DFT results

USbSe [No. 129]
functional: SevenNet-0 (machine-learned potential)
mean atomic volume: 25 Å3/atom
measured: volume 25.20 Å³/atom (diffraction)

cubic KTaO3
functional: HSE06
mean atomic volume: 13 Å3/atom
measured: volume 12.69 Å³/atom (298 K, diffraction)

AlGaN2 [No. 156], SL with (m, n) = (3, 3)
functional: PET-MAD-S 1.6 (machine-learned potential)
mean atomic volume: 11 Å3/atom

K2Au4AsP [No. 82], SL with (m, n) = (1, 1)
functional: r2SCAN
mean atomic volume: 31 Å3/atom

Sr2Li2BiSbTe6 [No. 2], SL with (m, n) = (2, 2)
functional: HSE06
mean atomic volume: 32 Å3/atom

V4InGaC2 [No. 187], SL with (m, n) = (3, 3)
functional: r2SCAN
mean atomic volume: 13 Å3/atom

Hg2Cd2S2TeSe [No. 160], SL with (m, n) = (1, 1)
functional: vdW-DF3-opt2
mean atomic volume: 29 Å3/atom

PtMn4 [No. 87]
functional: MS-B86bl
remark: not the ground state; doubtful
mean atomic volume: 11 Å3/atom

Ga4PN2Sb [I-4]
functional: MACE-MPA-0 (machine-learned potential)
mean atomic volume: 18 Å3/atom

In2NbVO8 [Amm2], 1 + 1 superlattice
functional: r2SCAN
mean atomic volume: 14 Å3/atom

HfTiS4 [No. 164], SL with (m, n) = (2, 2)
functional: r²SCAN+D3(BJ)
mean atomic volume: 21 Å3/atom

BaCuSb [No. 194]
functional: r2SCAN
mean atomic volume: 29 Å3/atom

Ca4AgAuN2 [C2/m], 2 + 2 superlattice
functional: r2SCAN
mean atomic volume: 20 Å3/atom

TaSbRh6 [No. 123], SL with (m, n) = (1, 1)
functional: PBEsol
mean atomic volume: 15 Å3/atom

L12 Pt3Ag
functional: PBEsol
mean atomic volume: 15 Å3/atom
measured: volume 14.83 Å³/atom (diffraction)

BaMg2Pt [No. 63]
functional: MACE-MPA-0 (machine-learned potential)
mean atomic volume: 27 Å3/atom

KRbCu2C4 [No. 123], SL with (m, n) = (2, 2)
functional: r2SCAN
mean atomic volume: 24 Å3/atom

TiPtPdAu [No. 119]
functional: r2SCAN
mean atomic volume: 16 Å3/atom

MoWCo8Pt2 [Pmn21], 2 + 2 superlattice
functional: r2SCAN
remark: doubtful
mean atomic volume: 12 Å3/atom

Rh4CuAl3 [Pmmm]
functional: r2SCAN
mean atomic volume: 13 Å3/atom

Hf2Zr2CuZnGa2 [No. 166], SL with (m, n) = (2, 2)
functional: PBEsol
mean atomic volume: 18 Å3/atom

Mg2Hg4S4TeSe [No. 8]
functional: PBEsol
mean atomic volume: 27 Å3/atom

Co2CuSn [No. 38]
functional: PBEsol
mean atomic volume: 13 Å3/atom

ZnPd3 [No. 194]
functional: PBEsol
mean atomic volume: 14 Å3/atom

Y2SiGe [No. 12], SL with (m, n) = (4, 4)
functional: PBEsol
mean atomic volume: 22 Å3/atom

Y3PSb2 [No. 139]
functional: HSE06
mean atomic volume: 27 Å3/atom

t-ZrO2
functional: rigid-ion Morse (force field)
remark: doubtful
mean atomic volume: 11 Å3/atom
measured: volume 11.13 Å³/atom (diffraction)

CaScCuSe3 [P21/m]
functional: r2SCAN
mean atomic volume: 22 Å3/atom

Zn2Sn2Ge2P2BiAs [No. 1], SL with (m, n) = (1, 1)
functional: HSE06
mean atomic volume: 23 Å3/atom

AgGaS2 [No. 115]
functional: TPSS
mean atomic volume: 22 Å3/atom
measured: AgGaS2 (I-42d): volume 21.15 Å³/atom (diffraction)

BaNiSn [C2/m]
functional: PBEsol
mean atomic volume: 26 Å3/atom

IrGe [No. 194]
functional: PBEsol
mean atomic volume: 16 Å3/atom
measured: IrGe (Pnma): volume 15.37 Å³/atom (diffraction)